DFT results

| compound | space group | case | functional | remark | theoretical band gap [eV] | measured |
|---|---|---|---|---|---|---|
| SnGe3STe3 | Pm | - | AM05 | - | 0.20 | - |
| Cu2 P1 | - | film, in (111) orientation,, ~12 Å thick, outermost Cu replaced by Ir | HISS+SOC | - | 0.00 | - |
| Se3 Te1 Zr2 | Cm | - | DFT-LDA | - | 0.00 | - |
| SbVS4 | C2/m | sheet, 2 layers | HSE06+D3(BJ) | doubtful | 0.26 | - |
| TiV2C | Cmcm | (010) surface, 8.6 Å film | r2SCAN meta-GGA | - | 0.00 | - |
| Mn1 Ti2 V2 | I4/mmm | (101) face, thickness t = 11.8 Å | DFT-LDA | - | 0.00 | - |
| Pd3 Sn4 | R-3m | - | DFT (PBEsol) | - | 0.00 | - |
| Ag2CrO2 | P-3m1 | - | HSE06 hybrid DFT | - | 0.00 | - |
| ZrTiGe2Te2 | P4mm | - | HISS | - | 0.00 | - |
| Fe1 Ru1 Ti6 | - | film, in (100) orientation,, ~11 Å thick ({110} of the parent tetragonal lattice) | HSE06 hybrid DFT | - | 0.00 | - |
| Al2 Ni1 Tb1 | Cmcm | (001) face, thickness t = 3.4 Å | HSE06 hybrid DFT | - | 0.00 | - |
| Hf1 Sb4 Sr2 Zr1 | P2/m | - | HSE06 hybrid DFT | - | 0.00 | - |
| TaRh2Al | P4/mmm | (110) surface, 8.1 Å film | HSE03 | - | 0.00 | - |
| Hf2Ti2N3 | C2/m | - | r2SCAN+rVV10+SOC | - | 0.00 | - |
| TiTa2Nb2C4 | Cm | - | OFR2 | - | 0.00 | - |
| Sr2HgGe | Fm-3m | (110) surface, 10.9 Å film | HSEsol+SOC | - | 0.25 | - |
| PbFe2HfO6 | Pmn21 | (010) surface, 11.1 Å film | HSE06 hybrid DFT | not the ground state | 1.76 | - |
| Eu1 Fe1 O3 | Pnma | - | r2SCAN+SOC | not the ground state | 0.00 | Eu1 Fe1 O3 (Pnma): band gap = 2.39 eV (nanostructure, diffuse reflectance) |
| Hf1 S2 Se10 Zr5 | P1 | - | r2SCAN+D3(BJ) | - | 0.71 | - |
| Ba1 O6 Rh1 Te1 | P312 | (11-20) face, thickness t = 10.5 Å | HSE06 hybrid DFT | - | 2.42 | - |
| HfZrCSb | P-3m1 | (11-20) surface, 5.1 Å film | HSE06 hybrid DFT | - | 0.00 | - |
| Al2 Fe8 Si1 | C2/m | - | HSE06 hybrid DFT | - | 0.00 | - |
| Al2 Hf1 Pd8 | Immm | (001) face, thickness t = 18.2 Å | SOGGA | - | 0.00 | - |
| C4 Ti3 W1 | I4/mmm | (100) face, thickness t = 10.7 Å | HSE12s | - | 0.00 | - |